Calculated properties

Compound & Symmetry & Case & Method & Volume [Å³/atom] & measured \\
\hline
SrCaSn2O6 & P4/mmm & - & DFT (LDA) & 12.8 & - \\
SrCdF4 & R-3m & - & DFT-PBE & 15.3 & - \\
ordered InSb0.75P0.25 & P-43m & - & DFT (LDA) & 31.2 & - \\
2H-MoTe2 & P63/mmc & - & DFT (LDA) & 23.7 & volume 24.96 Å³/atom (diffraction) \\
Pb9TiO11 & P4 & under biaxial strain of -1.5% in the (001) plane & PET-OMat-S+D3(BJ) (machine-learned potential) & 18.5 & - \\
zirconia & P4_2/nmc & - & DFT (LDA) & 10.8 & volume 11.16 Å³/atom (diffraction) \\
RhCo3Pt & R3m & - & MACE-MPA-0 (machine-learned potential) & 12.9 & - \\
rock-salt TiN & Fm-3m & at 12 GPa & DFT (LDA) & 8.8 & TiN (Fm-3m) at ambient pressure: volume 9.49 Å³/atom (diffraction) \\